Simulation summary

Task: estimate the r2SCAN result for ErAgS2 (No. 109).
Answer: volume 21.5 Å³/atom

Task: estimate the r2SCAN+SOC result for Cu2WSe4 (I-42m) (remark: The undoped crystal's own electrons and holes change the coefficient by 10 μV/K or more up to 10¹⁸ per cm³ at 900 K, and the second set's often at heavier doping and lower temperature too. Those values hang on the gap, and on giving electrons and holes the same relaxation time. r2SCAN usually makes a gap too narrow. HSE06 gives these bands a gap of 1.89 eV).
Answer: intrinsic σ/τ along the a axis at 900 K 0.0044 ×10¹⁸ per Ω m s and undoped conductivity σ along lattice vector c divided by scattering time τ at 900 K 0.0017 ×10¹⁸ per Ω m s

Task: estimate the HSE06+SOC result for hole-type charge carriers in ZrSiSe (No. 129).
Answer: thermoelectric power at 600 K and a carrier density of 1e+18 cm⁻³ 14 μV K⁻¹, thermoelectric power at 600 K and a carrier density of 1e+19 cm⁻³ 16 μV K⁻¹, thermoelectric power at 600 K and a carrier density of 1e+20 cm⁻³ 36 μV K⁻¹ and thermoelectric power at 600 K and a carrier density of 1e+21 cm⁻³ 56 μV K⁻¹

Q: What does r2SCAN give for Ba2Sr(BO3)2 (C2/m) (at 300 K)?
A: The phonon frequency below which 50% of the heat is carried for a grain size of 100 nm is 54 1/cm and the phonon frequency below which 90% of the heat is carried for a grain size of 100 nm is 204 1/cm.

Task: estimate the r2SCAN result for La7GdO12 (I212121).
Answer: root mean square displacement (RMSD) of O along the crystallographic a axis at 298 K 0.088 Å, rms vibrational amplitude of O in the b direction at 298 K 0.089 Å and r.m.s. amplitude of thermal vibration of O along the c-axis at T = 298 K 0.089 Å

Task: estimate the r2SCAN+rVV10 and r2SCAN result for Ba2GeP2 (No. 14).
Answer: effective LO phonon energy ħω_LO 25 meV

Q: What does HSE06 give for delafossite CuAlO2 (No. 166)?
A: The ε∞ is 4.58, the refractive index n is 2.14, the birefringence is 0.263, the sub-gap reflectivity R is 0.132 and the electronic polarizability volume is 5.14 Å³ per formula unit.
When it is measured, the electronic permittivity is 3.6 (single crystal, along c, refractive index from interference fringes).

Task: estimate the HSE06+SOC result for conduction-band electrons in LiNO3 (No. 167).
Answer: thermoelectric power at 900 K and a carrier density of 1e+18 cm⁻³ -827 μV K⁻¹, thermoelectric power at 900 K and a carrier density of 1e+19 cm⁻³ -629 μV K⁻¹, thermoelectric power at 900 K and a carrier density of 1e+20 cm⁻³ -431 μV K⁻¹ and thermoelectric power at 900 K and a carrier density of 1e+21 cm⁻³ -234 μV K⁻¹

Q: What does r2SCAN give for Ba3Ir2O9 (No. 167)?
A: The magnetic moment per atom is 0.00 μB per atom.

Task: estimate the r2SCAN result for KMgPO4·H2O (Pmn21).
Answer: Raman shift of the strongest line 109 1/cm, percent of the area under the Raman spectrum due to the strongest band 29, Raman scattering efficiency S of the strongest mode 130 ×10⁻⁹ per cm per sr, differential Raman cross section per unit volume summed over all lines 430 ×10⁻⁹ per cm per sr and average electronic contribution to the dielectric constant 2.43

Task: estimate the PBEsol+SOC result for ThCoGa (P-62m).
Answer: Drude plasma frequency 3.0 eV, ⟨v_F²⟩^(1/2) 0.31 ×10⁶ m/s, spin-summed density of states at the Fermi energy 0.66 per eV per atom, Eliashberg coupling constant λ 0.38, transport EPC parameter 0.38 and median phonon energy weighted by α_tr²F(ω)/ω 14 meV

Task: estimate the r2SCAN result for CdZnS2 (No. 115) (remark: signs depend on the cell's orientation).
Answer: clamped-ion electro-optic coefficient r51 1.67 pm/V and clamped-ion electro-optic coefficient r13 1.70 pm/V